DFT results

| Crystal | Space group | System | experiment | Method | Remark | Result |
|---|---|---|---|---|---|---|
| zinc selenite | Pnma | - | a = 5.921, b = 7.665, c = 5.038 Å (295 K, powder XRD, on the paper's own axes) | DFT-r2SCAN | - | lattice parameter a 5.929 Å; lattice parameter b 7.658 Å; lattice parameter c 5.046 Å |
| Ti2MnIr2CoAl2 | P-4m2 | Zn substituting for Mn, 1 in 4 | - | DFT-r2SCAN | doubtful | lattice parameter a 4.262 Å; lattice parameter c 6.005 Å; mean distance between the dopant and its 8 nearest neighbours 2.636 Å; change in average atomic volume 1.451 % |
| RhCu5 | Cmmm | - | - | DFT-r2SCAN | - | lattice parameter a 3.693 Å; lattice parameter b 10.68 Å; lattice parameter c 3.623 Å |
| VW | P4/nmm | - | - | DFT-r2SCAN | - | lattice parameter a 3.082 Å; lattice parameter c 6.124 Å; ρ 13.41 g/cc; nearest-neighbor distance averaged over all atoms 2.646 Å; smallest interatomic separation 2.634 Å |
| Hf2TiC3 | P-3m1 | - | - | DFT-r2SCAN | - | lattice parameter a 3.218 Å; lattice parameter c 15.69 Å |
| HfZrSi2 | P4/mmm | - | - | DFT-r2SCAN | - | lattice parameter a 3.798 Å; lattice parameter c 5.370 Å; ρ 6.985 g/cc; nearest-neighbor distance averaged over all atoms 2.685 Å; smallest interatomic separation 2.685 Å |
| KSnH | P21/m | - | - | DFT-r2SCAN | - | lattice parameter a 5.440 Å; lattice parameter b 4.621 Å; lattice parameter c 7.136 Å; ρ 3.176 g/cc; nearest-neighbor distance averaged over all atoms 2.108 Å; β angle of the conventional unit cell 112.2 deg |
| Au7Sb3 | C2/m | substitutional bismuth impurity at the antimony site (Bi_Sb) (10-fold site), 16.7% Bi | - | DFT-PBEsol | - | lattice parameter a 19.88 Å; lattice parameter b 3.654 Å; lattice parameter c 5.753 Å; mean distance between the dopant and its 10 nearest neighbours 3.006 Å; change in average atomic volume 0.864 % |
| Sr4Au3Bi | I4/mmm | substitutional palladium impurity at the gold site (Pd_Au) (site 1 of 2), 1 in 15 | - | DFT-r2SCAN | - | lattice parameter a 5.542 Å; lattice parameter c 15.40 Å; mean distance between the dopant and its 8 nearest neighbours 3.351 Å; change in average atomic volume -0.331 % |
| TaPd9Zn2 | P4/mmm | - | - | DFT-r2SCAN | - | lattice parameter a 3.899 Å; lattice parameter c 11.68 Å |
| AuInSn | F-43m | substitutional gallium impurity at the indium site (Ga_In), 1 in 8 | - | DFT-r2SCAN | - | lattice parameter a 6.606 Å; mean distance between the dopant and its 4 nearest neighbours 2.784 Å; change in average atomic volume -1.177 % |
| kesterite-type copper zinc germanium sulfide | - | substitutional gallium impurity at the germanium site (Ga_Ge), 1 in 4 | - | DFT-r2SCAN | - | lattice parameter a 5.295 Å; lattice parameter c 10.57 Å; mean distance between the dopant and its 4 nearest neighbours 2.283 Å; change in average atomic volume 0.003 % |